Simulation summary

Crystal	Symmetry	Case	Method	Remark	Result	expt.
NaBi3	P63/mmc	(0001) surface, 5.6 Å film	PBEsol	-	density of states N(E) averaged over approximately E_F ± 0.2 eV 0.628 states/eV per atom	-
C₂HfSn	P-4m2	-	LDA	-	volume per atom 16 A^3/atom	-
Ba₂O₆SnZr	P4/mmm	-	HSE06@PBE	-	calculated maximum gap around the Fermi energy 4.696 eV; calculated highest occupied to lowest unoccupied eigenvalue gap 4.696 eV	BaZr0.5Sn0.5O3 (alloy, Pm-3m): band gap = 4.2 eV (UV-vis diffuse reflectance at room temperature)
(11-20)-oriented CdMnSSe surface	R3m	7.6 Å film	PBEsol	not the ground state	density of states N(E) averaged over approximately E_F ± 0.2 eV 0.188 states/eV per atom; spin polarization near the Fermi level -3.18 %; maximum site-projected spin moment 4.122 μ_B	-